Simulation summary

Sb2Se3 [Pnma, #62], isolated sheet, 2-layer slab / vdW-DF-cx / valence band maximum below the vacuum level 5.02 eV [lab value: Sb2Se3 (orthorhombic, Pbnm setting, Pnma): ionisation energy 5.13 eV ((100) face, XPS valence band edge and secondary electron cut-off)]
CaZn2As2 [P-3m1], (10-11) surface, 9.7 Å film / DFT-PBE / valence band maximum below the vacuum level 4.65 eV
In2GaAl3P3As3(010) surface [Cm, #8], slab thickness = 6.1 Å / PBEsol+D3(BJ) / valence band maximum below the vacuum level 5.29 eV
molybdenum selenide (MoSe2), isolated sheet / DFT-PBE / valence band maximum below the vacuum level 5.32 eV
hexagonal diamond Si(10-10) surface, hydrogen-terminated film, 9.9 Å thick / WC / valence band maximum below the vacuum level 4.55 eV
indium nitride (InN) [F-43m, #216], (110) surface, slab thickness = 8.9 Å / AM05 / valence band maximum below the vacuum level 5.16 eV
FeS2, (001) film, about 8 Å thick, with Se for the outermost S / DFT (LDA) / valence band maximum below the vacuum level 4.97 eV
alpha-PbO2-type GeO2(010) surface, slab thickness = 5.4 Å / PBE0@PBE / valence band maximum below the vacuum level 9.51 eV
indium antimonide (InSb), slab cut parallel to the (10-10) plane, thickness ~12 Å, As replacing the outermost Sb atoms / PBE+D3 / valence band maximum below the vacuum level 4.68 eV
cubic CdS(110) surface [F-43m, #216], slab thickness = 12.4 Å / PBE+D3 / valence band maximum below the vacuum level 5.90 eV [lab value: CdS (phase not stated): ionisation energy 6.7 eV (single crystal, (110) face, 1x1 surface)]
ordered PbS0.8Se0.2(110) surface [I4/mmm, #139], slab thickness = 8.8 Å / DFT-r2SCAN / valence band maximum below the vacuum level 4.38 eV
ordered Cd0.8Hg0.2S(100) surface [I-4m2, #119], slab thickness = 4.2 Å / DFT-PBE / valence band maximum below the vacuum level 5.88 eV
Na2ThF6 [P-62m], (10-10) surface, 15.6 Å film / DFT-HSE06 / valence band maximum below the vacuum level 9.35 eV
ordered MoS0.5Se1.5 [Pmn21, #31], isolated sheet, 2-layer slab / DFT (LDA) (remark: doubtful) / valence band maximum below the vacuum level 5.70 eV
zinc-blende InP(110) surface, slab thickness = 10.4 Å / DFT-PBEsol / valence band maximum below the vacuum level 5.18 eV [lab value: ionisation energy 5.85 eV ((110) face, photoemission)]
Rb2S3 [Cmc21], (100) surface, 14.7 Å film / PBE+D3(BJ) / valence band maximum below the vacuum level 4.52 eV